Computed values

Compound & Space group & System & Theory & Remark & Result & measured \\
\hline
hexagonal CuS & - & (0001) facet, slab thickness = 22.0 Å & PBE & - & near-Fermi-level density of states (DOS, window half-width ≈ 0.2 eV) 0.260 states/eV per atom & - \\
CaPd$_{2}$As$_{2}$ & I4/mmm & - & RPBE & - & near-Fermi-level density of states (DOS, window half-width ≈ 0.2 eV) 0.392 states/eV per atom & - \\
ordered AlP$_{0.375}$As$_{0.625}$ & R3m & neutral missing Al atom (site 8 of 8), supercell of 48 atoms & PBEsol & - & mean outward relaxation of the nearest neighbours around the defect -0.259 Å; maximum displacement of a host atom from its unrelaxed position 0.280 Å & - \\
TiW & Cmmm & (100) facet, slab thickness = 11.0 Å & PBEsol & - & surface energy σ 2.89 J m⁻² & - \\
beta-Ge$_{3}$N$_{4}$ & - & neutral N self-interstitial, supercell of 28 atoms & HSE06@PBE & - & calculated maximum bandgap in the neighbourhood of the Fermi energy 1.799 eV; calculated highest occupied to lowest unoccupied eigenvalue gap 1.799 eV; net spin magnetisation per cell 1 Bohr magnetons; largest atomic spin magnetic moment 0.172 Bohr magnetons & - \\
Sn$_{3}$Ge$_{3}$P$_{2}$N$_{6}$ & P$\bar{6}$ & - & PBEsol & doubtful: the cell and its end members may not have kept one structure & mixing enthalpy with respect to P$\bar{6}$ Sn$_{3}$Ge$_{3}$N$_{8}$ and P$\bar{6}$ Sn$_{3}$Ge$_{3}$P$_{8}$ 131.7 meV atom⁻¹ & - \\
PbBr$_{2}$ & P6$_{3}$mc & neutral missing Br atom (site 1 of 2), supercell of 24 atoms & rev-vdW-DF2 & doubtful: the moment doesn't fit the electron count, so bands are partly filled on this k-mesh & net spin magnetisation per cell 0.780 Bohr magnetons; largest atomic spin magnetic moment 0.074 Bohr magnetons & - \\
Bi₂SSeTe & R3m, #160 & - & SevenNet-l3i5+D3(BJ) (machine-learned potential) & - & heat of formation -0.39 eV atom⁻¹ & - \\
HgTe & F$\bar{4}$3m & - & PBEsol & - & a-axis length 6.518 Å & a = 6.453 Å \\
ordered InSe$_{0.75}$S$_{0.25}$ & Pm & ultrathin sheet, 2-layer & r2SCAN+D3(BJ) & doubtful & ionization energy 5.95 eV & - \\
Al3B5N8 & Cm & - & r2SCAN & - & a-axis length 18.21 Å; b 2.768 Å; lattice parameter c 4.818 Å & - \\
CdAsP & I212121 & - & PBEsol & - & density 5.244 g cm⁻³; average nearest-neighbor distance ⟨d$_{NN}$⟩ 2.417 Å; a-axis length 4.548 Å; b 7.530 Å; lattice parameter c 8.075 Å; mean bond length at the As site for 4-fold coordination 2.517 Å & - \\